First-principles data

| Crystal | Space group | Case | Theory | Remark | Highest zone-center phonon [cm-1] | measured |
|---|---|---|---|---|---|---|
| MnRh2Al3 | P4/mmm | on the lattice of MnCo2Al3 | PBEsol | without LO-TO splitting | 457 | - |
| Cu2ZnSiS3Se | Cm | - | PET-MAD-S 1.6+D3(BJ) (machine-learned potential) | without LO-TO splitting | 477 | - |
| CoNiZnSi | F-43m | - | HSE06 | doubtful; without LO-TO splitting | 280 | - |
| HfMnPt2 | I4/mmm | - | SevenNet-l3i5 (machine-learned potential) | without LO-TO splitting | 240 | - |
| Pb4SnS4Se | R-3m | - | r2SCAN | without LO-TO splitting | 231 | - |
| AgScTe2 | P-4m2 | - | r2SCAN | without LO-TO splitting | 235 | - |
| HfTe2 | P63mc | +2% biaxial strain in the (0001) plane | r2SCAN+rVV10 | without LO-TO splitting | 181 | - |
| SrMg2Zr2O7 | Imm2 | - | PBEsol | without LO-TO splitting | 762 | - |
| Cs2MgI3Cl | Immm | - | r2SCAN | without LO-TO splitting | 192 | - |
| CoNi3Mn2 | P3m1 | - | r2SCAN | without LO-TO splitting | 289 | - |
| TlI | Fm-3m | on the lattice of TlAt | r2SCAN | without LO-TO splitting | 41 | unstrained TlI (CsCl type, Pm-3m): zone-centre TO phonon = 53 cm⁻¹ (infrared absorption) |
| hcp Ru | - | +3% uniaxial strain along [0001] | GFN1-xTB (tight binding) | without LO-TO splitting | 139 | - |
| AlN | Fm-3m | +2.4% biaxial strain in the (001) plane | r2SCAN | without LO-TO splitting | 559 | AlN (F-43m): highest zone-centre phonon = 646 cm⁻¹ (film, infrared spectroscopic ellipsometry) |
| BaLaAgS3 | Cmcm | -1.5% uniaxial strain along [001] | MACE-MPA-0 (machine-learned potential) | without LO-TO splitting | 264 | - |
| ScZrBi | I4/mmm | - | r2SCAN | without LO-TO splitting | 222 | - |
| KInSTe | Cc | on the lattice of AgInSTe | MACE-MPA-0 (machine-learned potential) | without LO-TO splitting | 318 | - |
| GaAl3N2As2 | Cm | - | PBEsol | without LO-TO splitting | 545 | - |
| Ga3P2As | Pmn21 | - | PBEsol | without LO-TO splitting | 379 | - |
| Na2InYI6 | R3 | - | HSE06 | without LO-TO splitting | 161 | - |
| C15 TiCr2 | - | +3% biaxial strain in the (001) plane | optB86b-vdW | without LO-TO splitting | 400 | - |
| BaMg2S3 | P-3m1 | - | PBEsol | without LO-TO splitting | 345 | - |
| beta-WO3 | Pbcn | -0.5% uniaxial strain along [100] | CHGNet 0.3.0 (machine-learned potential) | without LO-TO splitting | 1046 | - |
| HfRhCuAl | F-43m | - | HISS | without LO-TO splitting | 259 | - |
| Mn2P | I4/mcm | - | PBEsol | without LO-TO splitting | 512 | - |
| Bi3AlO | Pm-3m | - | HSE06 | without LO-TO splitting | 120 | - |
| MgSnCl6 | R-3 | - | r2SCAN | without LO-TO splitting | 312 | - |
| HfZr2N | C2 | -1% uniaxial strain along [100] | r2SCAN | without LO-TO splitting | 513 | - |
| FeN4 | P-1 | -3% biaxial strain in the (001) plane, other dimensions held | PBEsol | without LO-TO splitting | 1267 | - |
| TaPt | Cmcm | +3% biaxial strain in the (010) plane | HSE06 | without LO-TO splitting | 166 | - |
| Ga2BiAsO8 | Cmmm | on the lattice of Ga2BiSbO8 | SevenNet-0 (machine-learned potential) | without LO-TO splitting | 647 | - |
| IrAl5 | Pmmm | +2.4% biaxial strain in the (010) plane, other dimensions held | HSE06 | without LO-TO splitting | 390 | - |
| B3P2Sb | P3m1 | - | r2SCAN | without LO-TO splitting | 806 | - |